| Formula | Space group | Case | experiment | Method | Remark | Result |
|---|---|---|---|---|---|---|
| CoNiSc₃Zn | No. 139 | - | - | PET-OMat-S (machine-learned potential) | - | formation energy from the elements -0.41 eV atom⁻¹ |
| Te₂Zr | No. 166 | - | - | r²SCAN+D3(BJ) | - | mean atomic volume 31.4 Å3/atom |
| ScInAl2N4 | P-4m2 | at 15 GPa | - | r2SCAN meta-GGA | - | lattice parameter a 3.201 Å; unit-cell parameter c 9.127 Å; mass per unit volume 4.790 g/cm³; mean nearest-neighbor separation 1.921 Å; distance from indium to the closest atom in its first coordination shell 2.094 Å; longest In–neighbour distance in the first coordination sphere 2.094 Å |
| AuBa₂Cu | No. 194 | +0.75% uniaxial strain along [1-100] | - | r2SCAN meta-GGA | - | average strain perpendicular to the loading direction -0.215 % |
| CuLaO₂ | No. 51 | - | CuLaO2 (3-layer polytype, R-3m): highest zone-centre phonon = 652 cm⁻¹ (powder, Raman) | MACE-MPA-0 (machine-learned potential) | without LO-TO splitting | highest optical phonon frequency at Γ 590 cm^-1 |
| Ge₃Ti₂Zn | No. 38 | +2% biaxial strain in the (100) plane, other dimensions held | - | HSE06 hybrid DFT | - | computed VBM–CBM gap 0.00 eV |
| C₃HfZr₂ | No. 156 | +0.8% biaxial strain in the (0001) plane | - | DFT (PBEsol) | without LO-TO splitting | highest optical phonon frequency at Γ 656 cm^-1 |
| ScRh3B2 | P6/mmm | - | - | DFT (PBEsol) | - | mean atomic volume 12.4 Å3/atom |
| AsRhSe | No. 198 | - | - | DFT (PBEsol) | - | ε_s 26.2 |
| I₆LaRbTl₂ | No. 146 | - | - | r2SCAN meta-GGA | - | hole eff. mass (directional harmonic avg.) 0.978 m_e |
| LaNO₂Sc₂ | No. 164 | - | - | DFT (PBEsol) | - | mean atomic volume 12.5 Å3/atom |
| BaCaO₈Sn₃ | No. 8 | - | - | MGGAC | - | computed VBM–CBM gap 3.15 eV |